{"formula": "zircon-type ScPO4", "sg": "No. 141", "xc": "GGA-PBEsol", "orientationally averaged electronic relative permittivity εr,∞": 3.840, "direction-averaged n(0)": 1.960, "birefringence Δn (ne − no)": 0.140}
{"formula": "Bi2O2BrCl", "sg": "Imma", "case": "sheet, 1 layer", "xc": "MACE-MPA-0+D3(BJ) (machine-learned potential)", "E_f [eV atom⁻¹]": -1.44}
{"formula": "Ti4GaAlC2", "sg": "P-6m2", "case": "neutral Ga vacancy, 32-atom cell", "xc": "GGA-PBEsol", "average outward relaxation of the first-neighbor shell around the defect [Å]": 0.003, "largest displacement of a host atom [Å]": 0.032}
{"formula": "AlScO3", "sg": "No. 156", "case": "sheet, 1 layer", "xc": "MACE-MPA-0+D3(BJ) (machine-learned potential)", "energy of cleavage [J/m^2]": 1.05}
{"formula": "Ga2AlSb3", "sg": "No. 156", "case": "neutral Al antisite on the Sb site (next to 4 Ga), 24-atom cell", "xc": "GGA-PBEsol", "average outward relaxation of the first-neighbor shell around the defect [Å]": -0.104, "largest displacement of a host atom [Å]": 0.116}
{"formula": "LaYNb2O8", "sg": "No. 5", "case": "Ti substitutional on Nb (site 2 of 2), 1 in 4", "xc": "GGA-PBEsol", "total magnetization of the cell [μ_B]": 0.926, "highest spin magnetic moment among all atomic sites [μ_B]": 0.128}
{"formula": "MgCr2O4", "sg": "I41/amd", "case": "F substituting for O, 1 in 16", "xc": "r²SCAN", "substitution energy [eV]": 1.31}
{"formula": "AgCuAl2", "sg": "P4mm", "case": "(110) surface, 9.9 Å film", "xc": "PBE+D3(BJ)", "remark": "doubtful: it includes the strain energy of another functional's geometry", "surface energy σ [J/m^2]": 1.54}
{"formula": "Bi2Al4O9", "sg": "No. 55", "case": "neutral vacancy on the Al sublattice (6-fold site), 30-atom cell, from the pure elements", "xc": "LDA", "remark": "doubtful: it includes the strain energy of another functional's geometry", "ΔEf [eV]": 12.46}
{"formula": "In6PN5", "sg": "No. 157", "xc": "LDA", "calculated bandgap [eV]": 0.00}
{"formula": "Hf3S4Se2", "sg": "No. 8", "case": "sheet, 1 layer", "xc": "vdW-DF-cx", "remark": "doubtful", "electron affinity [eV]": 5.15}
{"formula": "Ti3Hf2C2N3", "sg": "No. 8", "case": "Si substitutional on C (next to 3 Hf and 3 Ti), 25% Si", "xc": "SCAN", "density of states within about 0.4 eV of the Fermi energy [states/eV per atom]": 0.321}
{"formula": "SnGe4SeTe4", "sg": "No. 8", "case": "neutral Se antisite on the Ge site (site 3 of 4), 30-atom cell, from the pure elements", "xc": "r2SCAN+rVV10", "remark": "doubtful", "ΔEf [eV]": 0.97}
{"formula": "HfSn2N4", "sg": "No. 11", "xc": "GGA-PBEsol", "remark": "doubtful", "mh* (harmonic average over directions) [mₑ]": 1.633}
{"formula": "ordered In0.25Ga0.75Se", "sg": "No. 156", "case": "Bi substitutional on Se (site 3 of 4), 1 in 16", "xc": "PBE+rVV10L", "remark": "doubtful: it includes the strain energy of another functional's geometry", "substitution energy [eV]": 2.04}
{"formula": "zinc-blende CdTe", "sg": "No. 216", "experimental value": "electron mass 0.11 m_e (298 K)", "xc": "GGA-PBEsol", "average electron effective mass [mₑ]": 0.04}
{"formula": "Sn3GeTe3SSe4", "case": "sheet", "xc": "GGA-PBEsol", "remark": "doubtful", "length of lattice vector a [Å]": 7.565, "lattice parameter b [Å]": 13.16}
{"formula": "K2NiO2", "sg": "No. 139", "xc": "GGA-PBE", "elastic modulus C44 [GPa]": 11.60, "highest spin magnetic moment among all atomic sites [μ_B]": 1.186, "Voigt-Reuss-Hill Poisson ratio ν_VRH": 0.276, "polycrystalline longitudinal elastic wave velocity vl [km/s]": 4.165, "shear sound speed (polycrystalline) [km/s]": 2.318, "Debye temperature ΘD from the average sound velocity [K]": 280.1}
{"formula": "LaYS3", "sg": "No. 156", "case": "(11-20) facet, 4.5 Å film", "xc": "GGA-PBEsol", "IP [eV]": 5.02}
{"formula": "α-TeO2", "sg": "P41212", "case": "(001) surface, 9.3 Å film", "xc": "GGA-PBE", "IP [eV]": 4.76}
{"formula": "ScInO3", "sg": "No. 155", "xc": "GGA-PBE", "average electron effective mass [mₑ]": 0.35}
{"formula": "hexagonal CdS", "case": "(10-10) facet, 14.5 Å film", "experimental value": "bulk CdS (P63mc): band gap 2.42 eV (bulk)", "xc": "PBE0@PBE", "calculated direct band gap [eV]": 2.937}
{"formula": "ZrTi2O", "sg": "Cmmm", "case": "(100) surface, 7.0 Å film", "xc": "GGA-PBE", "surface energy σ [J/m^2]": 1.79}
{"formula": "MnZn4Se5", "sg": "No. 8", "case": "Ga substitutional on Zn (site 1 of 4), 1 in 12", "xc": "r²SCAN", "remark": "doubtful: the moment doesn't fit the electron count, so bands are partly filled on this k-mesh", "total magnetization of the cell [μ_B]": 14.12, "highest spin magnetic moment among all atomic sites [μ_B]": 4.281}
{"formula": "Al4BAs4Sb", "sg": "Cm", "xc": "GGA-PBEsol", "Hill-averaged shear modulus GH [GPa]": 41.75, "Hill-averaged Young's modulus [GPa]": 105.5, "Voigt-Reuss-Hill Poisson ratio ν_VRH": 0.263, "empirically estimated Vickers hardness [GPa]": 6.305}
{"formula": "Ti2CN", "sg": "No. 123", "case": "(110) facet, 12.9 Å film", "xc": "rev-vdW-DF2", "remark": "doubtful: it includes the strain energy of another functional's geometry", "surface energy σ [J/m^2]": 1.78}
{"formula": "δ-MoN", "sg": "No. 186", "case": "W substitutional on Mo (site 2 of 2), 1 in 16", "xc": "r2SCAN+SOC", "density of states within about 0.4 eV of the Fermi energy [states/eV per atom]": 0.377}
{"formula": "H-LaBO3", "sg": "P21/m", "experimental value": "volume 12.86 Å³/atom (diffraction)", "xc": "GGA-PBE", "volume per atom [Å³ per atom]": 13.1}
{"formula": "Pb5SnSe6", "sg": "No. 12", "case": "(010) facet, 12.9 Å film", "xc": "PET-OMAD-S (machine-learned potential)", "surface energy σ [J/m^2]": 0.35}
{"formula": "NbW2Mo2", "sg": "No. 107", "case": "neutral vacancy on the W sublattice (8-fold site), 25-atom cell", "xc": "LDA", "density of states within about 0.4 eV of the Fermi energy [states/eV per atom]": 0.662}
{"formula": "YAlO3", "sg": "No. 74", "experimental value": "YAlO3 (perovskite, Pnma): formation enthalpy -1813.4 kJ/mol (298 K)", "xc": "GGA-PBE", "E_f [eV atom⁻¹]": -3.31}
{"formula": "Ga4Al4Sb7As", "sg": "R3m", "xc": "GGA-PBEsol", "formation energy referenced to the R3m phases of GaAlSb2 and GaAlAs2 [meV atom⁻¹]": 8.590}